DFT results

| Crystal | Symmetry | Theory | E_f [eV/atom] | experimental value |
|---|---|---|---|---|
| ZrF4 | I4/mmm | r2SCAN+rVV10 | -3.96 | ZrF4 (monoclinic, C2/c): formation enthalpy -1911.3 kJ/mol (298 K) |
| ZnSc2S4 | Fd-3m | r2SCAN | -1.85 | - |
| Mo3Se3Br | R-3 | r2SCAN | -0.66 | - |
| BeCaO2 | P212121 | HSE06 | -2.77 | - |
| MoNbSr2O6 | C2/m | r2SCAN+U | -3.03 | - |
| Ti4AlSi7 | Pmm2 | r2SCAN | -0.56 | - |
| Pd12LaB6 | Cmc21 | r2SCAN | -0.34 | - |
| FeYBa2O5 | P21/c | r2SCAN | -2.90 | - |
| Cs2GaF5 | P4/mmm | r2SCAN+rVV10 | -3.10 | - |
| GaSi3C3N | Pm | r2SCANh | -0.42 | - |
| NpSe3 | P21/m | r2SCAN+rVV10 | -1.24 | - |
| Mg2TiSnS6O24 | R3 | r2SCANh | -1.88 | - |
| AlCo4Fe | C2/m | r2SCAN | -0.21 | - |
| Ga2Au2Sr | P4/nmm | r2SCAN | -0.64 | - |
| BeCd3S4 | Pmn21 | r2SCAN+rVV10 | -0.88 | - |
| BiYO3 | R3c | HSE06 | -2.37 | - |
| pyrargyrite Ag3SbS3 | R3c | r2SCAN+rVV10 | -0.20 | formation enthalpy -141 kJ/mol (at 298 K, by electromotive force measurements) |
| CrGa16Bi7S32 | I4 | r2SCAN | -0.72 | - |
| SrGeO3 | P212121 | r2SCAN | -2.48 | - |
| HfNiF6 | R-3 | r2SCAN+U | -3.41 | - |
| Ga2Ba3O6 | Ccce | r2SCAN | -2.56 | - |
| AlAgSeS | I212121 | r2SCAN+rVV10 | -0.80 | - |
| La11Au12GeBi16 | P1 | HSEsol | -0.86 | - |
| Fe8N | I4/mmm | r2SCAN | -0.06 | Fe8N (phase not stated): formation enthalpy -11.286 kJ/mol (298 K) |